Simulation summary

Crystal & Space group & System & Functional & Remark & Result & measured \\
\hline
2H-AlCuO2 & P63/mmc & at 3 GPa & GGA-PBE & - & average volume per atom 10.1 A^3/atom & AlCuO2 (P63/mmc) at ambient pressure: volume 9.99 Å³/atom (diffraction) \\
CrCuSeTe & P3m1 & +0.8% [0001] uniaxial strain & MACE-MPA-0 (machine-learned potential) & - & E(ε) − E(0) 0.168 meV atom⁻¹; uniaxial stress σ (positive in tension) 0.344 GPa & - \\
monoclinic ZrO2 & - & -1% [001] uniaxial strain & MACE-MPA-0 (machine-learned potential) & - & average volume per atom 12.2 A^3/atom & unstrained ZrO2 (P21/c): volume 11.70 Å³/atom (diffraction) \\
SrFeNO2 & P4/mmm & (001)-plane biaxial strain: -1% & GGA-PBE & - & cell length a 3.957 Å; lattice parameter c 3.612 Å; mass density 5.565 g/cm³; mean nearest-neighbor separation 2.049 Å; min. N–1NN distance 1.806 Å; longest center-to-vertex distance in the N coordination polyhedron 1.806 Å & - \\
ordered CdSe0.5Te0.5 & P3m1 & - & Stillinger-Weber (force field) & - & average volume per atom 30.7 A^3/atom & - \\
ordered AlP0.25As0.75 & Pmm2 & - & MACE-MPA-0 (machine-learned potential) & - & relative energy vs. I-42m ordering 3.251 meV atom⁻¹ & - \\
Zn6SeTe5 & P3m1 & - & MACE-MPA-0 (machine-learned potential) & - & average volume per atom 28.8 A^3/atom & - \\
WPI & - & sheet, on the lattice of WPBr & GGA-PBE & without LO-TO splitting & highest-frequency Γ mode without LO–TO splitting 286 1/cm & - \\
bismuth antimonide (BiSb7) & R3m & - & LDA & - & average volume per atom 30.6 A^3/atom & - \\
ordered GeS0.5Te0.5 & Cm & -1.2% [100] uniaxial strain & GGA-PBE & doubtful: the result may have an error that comes from the set-up or the analysis & longest center-to-vertex distance in the Ge coordination polyhedron 3.188 Å & - \\
barium titanium tin oxide (Ba3Ti2SnO9) & Cmmm & +1.2% [100] uniaxial strain & GGA-PBE & - & E(ε) − E(0) 1.486 meV atom⁻¹; uniaxial stress σ (positive in tension) 2.928 GPa & - \\
IrNi3GeSi3 & Pm & - & PET-OMat-S (machine-learned potential) & - & E_form -0.47 eV atom⁻¹ & - \\
Ga4PAs2Sb & Cm & - & GGA-PBE & - & lowest zone-center optical phonon frequency (negative if imaginary) 50.95 1/cm & - \\
Mo2Ru2CN3 & P3m1 & at 4 GPa & PET-OMAD-S (machine-learned potential) & - & average volume per atom 10.0 A^3/atom & - \\
SnSi4C5 & P3m1 & - & GFN1-xTB (tight binding) & - & effective mass of electrons 0.59 m_e & - \\
tantalum platinum silicide (TaPtSi) & F-43m & constrained to the TaNiSi lattice & GGA-PBEsol & - & average DOS within approximately ±0.2 eV of the Fermi level 0.952 states/eV per atom; Fermi-surface average of v_F 3.224 10⁵ m/s & - \\